PbAs2S4 (Pnma, No. 62), +0.75% biaxial strain in the (010) plane by PET-OMat-S (machine-learned potential) → volume 24 A^3/atom [expt.: unstrained PbAs2S4 (Pnma): volume 23.16 Å³/atom (diffraction)]
platinum palladium silicide Pt2PdSi (P21/m, No. 11) by DFT-PBE → volume 17 A^3/atom
rock-salt NaCl (Fm-3m) by MACE-MPA-0 (machine-learned potential) → volume 23 A^3/atom [expt.: volume 22.43 Å³/atom (diffraction)]
α-yttrium trialuminide by DFT (LDA) → volume 19 A^3/atom
zirconium hydride Zr4H5 (P-42m, No. 111) by PET-OMat-S (machine-learned potential) → volume 12 A^3/atom
barium iron tantalate (Ba2FeTaO6) (P4/mmm, No. 123) by DFT (LDA) → volume 13 A^3/atom
GeSiO4 (C2221, No. 20), -1% uniaxial strain along [001] by PET-OMat-S (machine-learned potential) → volume 15 A^3/atom
TiPtSiGe (Pmn21) by DFT-PBE → volume 16 A^3/atom
V2O3 (R-3m) by PET-OMAD-S (machine-learned potential) → volume 18 A^3/atom [expt.: V2O3 (R-3c): volume 9.91 Å³/atom (diffraction)]
2H delafossite copper gallium oxide, -1% biaxial strain in the (0001) plane by DFT-PBE → volume 11 A^3/atom [expt.: unstrained CuGaO2 (R-3m): volume 11.32 Å³/atom (diffraction)]
BAlNSb (Pmm2) by PET-MAD-S 1.6 (machine-learned potential) → volume 15 A^3/atom
tantalum niobium carbide Ta5NbC6 (C2/m, No. 12) by DFT-PBEsol → volume 11 A^3/atom
B2 ruthenium aluminide by DFT-PBE → volume 14 A^3/atom [expt.: volume 13.39 Å³/atom (diffraction)]
Ta5W2C7 (R-3m) by DFT-PBE → volume 11 A^3/atom
2H-LiNbS2 (P63/mmc, No. 194) by DFT-PBEsol → volume 15 A^3/atom [expt.: volume 15.49 Å³/atom (diffraction)]
PtCoGeSi (Pmn21, No. 31) by DFT (LDA) → volume 14 A^3/atom
LuYZrTa (Pmm2), -0.75% biaxial strain in the (001) plane by SevenNet-l3i5 (machine-learned potential) → volume 25 A^3/atom
Zr-Hg compound ZrHg3 (Pm-3m, No. 221) by vdW-DF-cx → volume 21 A^3/atom [expt.: volume 20.79 Å³/atom (diffraction)]
tin tungsten oxide SnWO5 (I4mm, No. 107) by DFT-PBE → volume 19 A^3/atom
CsCl-type VRu by CHGNet 0.3.0 (machine-learned potential) → volume 14 A^3/atom [expt.: volume 13.50 Å³/atom (diffraction)]
CoAgNi (P3m1), -2.25% uniaxial strain along [0001] by vdW-DF (remark: doubtful) → volume 14 A^3/atom
hydrogen chloride (HCl) (I4mm, No. 107), at 4 GPa by r2SCAN+D3(BJ) (remark: doubtful) → volume 15 A^3/atom [expt.: HCl (Cmc21) at ambient pressure: volume 19.77 Å³/atom (diffraction)]
aluminum antimonide (AlSb) (P4/mmm, No. 123) by CHGNet 0.3.0 (machine-learned potential) → volume 23 A^3/atom [expt.: AlSb (F-43m): volume 28.86 Å³/atom (diffraction)]
HfMoS4 (C2/m) by rev-vdW-DF2 → volume 20 A^3/atom